DFT results

According to DFT-r2SCAN, Ba<sub>3</sub>SrIn<sub>2</sub>Ta<sub>2</sub>O<sub>12</sub> (Pn-3m) has an energy of formation of -2.97 eV per atom.
At the DFT-r2SCAN level, BaIrZn<sub>2</sub> (Cmcm) shows an energy of formation of -0.33 eV per atom.
At the r2SCAN+rVV10 level, LiZn<sub>4</sub>AuSi<sub>4</sub>F<sub>30</sub> (P-1) shows an energy of formation of -2.83 eV per atom.
When TaCr2 (Fd-3m) is measured, the formation enthalpy is -26.99 kJ/mol (298 K, heat capacity combined with earlier thermochemical measurements). At the DFT-PBEsol level, cubic Laves phase TaCr<sub>2</sub> shows an energy of formation of -0.12 eV per atom.
According to DFT-r2SCAN, LaCo<sub>9</sub>Si<sub>4</sub> (I4/mcm) has an energy of formation of -0.39 eV per atom.
At the DFT-r2SCAN level, V<sub>4</sub>Si<sub>4</sub>As<sub>3</sub>Te (P4mm) shows an energy of formation of -0.38 eV per atom.
At the r2SCAN+rVV10 level, MgRh<sub>3</sub>B (Pm-3m) shows an energy of formation of -0.39 eV per atom.
At the DFT-r2SCAN level, YNiPt<sub>2</sub> (P6<sub>3</sub>/mmc) shows an energy of formation of -0.77 eV per atom.
According to DFT-r2SCAN, Tl (P6<sub>3</sub>/mmc) has an energy of formation of 0.00 eV per atom.
At the r2SCAN+rVV10 level, In<sub>4</sub>Se<sub>5</sub> (Cmcm) shows an energy of formation of -0.61 eV per atom.
At the DFT-r2SCAN level, Zn<sub>75</sub>In<sub>4</sub>Cr<sub>25</sub>N<sub>104</sub> (P1) shows an energy of formation of -0.24 eV per atom.
At the DFT-r2SCAN level, YZrNi2 (Pmn21) shows an energy of formation of -0.40 eV per atom.